| crystal | space group | system | functional | remark | result | measured |
|---|---|---|---|---|---|---|
| Ti3MnFe2 | P4/mmm | - | WC | - | net magnetization 0.08 μB/atom | - |
| Nb₅Mo | Cmmm | uniaxial strain ε = -1.2% along [010] | DFT (r2SCAN) | - | distance from molybdenum to the furthest atom in its first coordination sphere 2.857 Å; average Poisson strain 0.125 % | - |
| PtNi₅ | P6̄m2 | ε_biax = -1.5% in the (0001) plane | DFT (r2SCAN) | - | near-Fermi-level density of states (DOS, window half-width ≈ 0.2 eV) 1.338 states/eV per atom; spin polarization P close to the Fermi level -77.89 %; max. atomic spin moment m_s 0.869 μ_B; E_strain 7.222 meV atom⁻¹; average in-plane stress (σ_xx + σ_yy)/2 (tensile > 0) -6.952 GPa | - |
| W₃MoRu₂ | P4/mmm | - | MACE-MPA-0 (machine-learned potential) | - | cell volume per atom 15.3 Å3/atom | - |
| Cd4Hg2STe5 | P3m1 | -2% biaxial strain in the (0001) plane | TM | - | computed bandgap 0.00 eV | - |
| L12 MnPt3 | Pm-3m | +1.6% biaxial strain in the (110) plane | PET-OMat-S (machine-learned potential) | - | E_strain 7.569 meV atom⁻¹; average in-plane stress (σ_xx + σ_yy)/2 (tensile > 0) 5.070 GPa | - |
| Sr₂NiCuAs₂ | P6̄m2 | - | HISS | - | bulk modulus B_0 69 GPa | - |
| IrNi₂GaB | P4/mmm | - | DFT-PBEsol | without LO-TO splitting | ω_max(Γ) 716 cm⁻¹ | - |
| ruthenium monosilicide | Immm | - | DFT (r2SCAN) | - | lowest optical-branch frequency at the BZ center (negative for an imaginary mode) 184.2 cm⁻¹ | - |
| HfZr₂Cu | P4/mmm | ε_biax = -0.8% in the (001) plane | DFT-PBEsol | without LO-TO splitting | ω_max(Γ) 183 cm⁻¹ | - |
| Mg2Cd2SeS3 | P1 | - | DFT (r2SCAN) | - | lowest optical-branch frequency at the BZ center (negative for an imaginary mode) 44.87 cm⁻¹; average high-frequency dielectric constant 4.979; orientationally averaged refractive index in the long-wavelength limit 2.232 | - |
| zirconium digermanide | Fddd | - | DFT (r2SCAN) | without LO-TO splitting | ω_max(Γ) 259 cm⁻¹ | - |
| Lu₂Sc₂InN₅ | R3m | - | PET-OMat-S (machine-learned potential) | - | heat of formation -1.49 eV atom⁻¹ | - |
| In₄BP₄Bi | Imm2 | - | hybrid DFT (HSE06) | - | cell volume per atom 24.4 Å3/atom | - |
| MoZr₂N | Immm | - | DFT-PBEsol | - | lowest optical-branch frequency at the BZ center (negative for an imaginary mode) 152.4 cm⁻¹ | - |
| Sn₄Ge₃Si₃ | R3m | - | PET-OMAD-S (machine-learned potential) | - | heat of formation 0.12 eV atom⁻¹ | - |
| strontium nickelate | Pm3̄m | - | HSE12s | doubtful | cell volume per atom 11.2 Å3/atom | - |
| Cd₄HgSe₅ | R3m | at 8 GPa | hybrid DFT (HSE06) | - | cell volume per atom 25.8 Å3/atom | - |
| GaAl2P2As | P3m1 | - | DFT (r2SCAN) | - | cell length a 3.914 Å; lattice parameter c 9.581 Å; density 3.404 g/cm³; mean nearest-neighbour distance 2.380 Å; shortest center-to-vertex distance in the P coordination polyhedron 2.367 Å; distance from phosphorus to the furthest atom in its first coordination sphere 2.387 Å | - |
| Y₂CoNiIn₄ | Amm2 | - | SCAN | doubtful: it includes the strain energy of another functional's geometry | heat of formation -0.50 eV atom⁻¹ | - |
| Ti₃Se₂S₄ | C2/m | at 4 GPa | rVV10 | - | lowest optical-branch frequency at the BZ center (negative for an imaginary mode) 115.5 cm⁻¹ | - |
| In₂AlGaP₂Sb₂ | Cm | ε_biax = -2.4% in the (010) plane | hybrid DFT (HSE06) | - | distance from antimony to the furthest atom in its first coordination sphere 2.786 Å; ε_⊥ (normal to the (010) plane) 1.602 % | - |
| K₂ThSnS₄ | P2/m | - | hybrid DFT (HSE06) | - | density 4.106 g/cm³; mean nearest-neighbour distance 2.912 Å; cell length a 7.350 Å; cell parameter along the b axis 4.210 Å; lattice parameter c 7.658 Å; conventional unit-cell parameter β 108.0 degrees | - |
| scheelite-type barium tungstate | - | ε_biax = +1% in the (001) plane | DFT-PBEsol | without LO-TO splitting | ω_max(Γ) 916 cm⁻¹ | unstrained BaWO4 (scheelite, I41/a): highest zone-centre phonon = 926 cm⁻¹ (single crystal, 300 K, Raman scattering) |